Computed values

## hawleyite (cadmium(II) sulfide), +0.5% axial strain in the [001] direction
r²SCAN results
energy relative to the unstrained cell: 0.058 meV/atom
uniaxial stress, positive in tension: 0.133 GPa

## LiZrPdIn (F-43m, cubic)
GGA-PBEsol results
remark: doubtful
static dielectric constant: 28.5

## NaBaAgHfSe4 (I-4)
r2SCAN+rVV10 results
mean electron effective mass: 1.19 m_e

## chalcopyrite copper indium sulfide, external pressure of 1.5 GPa
PET-MAD-S 1.6 (machine-learned potential) results
mean lattice thermal conductivity at 300 K: 6.577 W/(m K)
lattice thermal conductivity across the c axis at 300 K: 6.270 W/(m K)
lattice thermal conductivity along the c axis at 300 K: 7.192 W/(m K)
mean lattice thermal conductivity at 300 K with a single isotope of each element: 6.598 W/(m K)
lab value: CuInS2 (chalcopyrite, I-42d) at ambient pressure: thermal conductivity 0.037 W/(cm K)

## Ag2GaBO4 (I-4, tetragonal), biaxially strained by +1.5% in the (001) plane, cell otherwise fixed
r²SCAN results
remark: without LO-TO splitting
highest zone-center phonon frequency: 858 cm-1

## Mg2Hg2Se3Te (P3m1)
r²SCAN results
volume: 29.6 Å³/atom

## ZnGeN2 (P63/mmc)
HSE results
formation energy: 0.80 eV/atom

## CaF2 (Fm-3m)
r2SCAN+SOC results
volume: 13.4 Å³/atom
lab value: volume 13.59 Å³/atom (298 K, diffraction)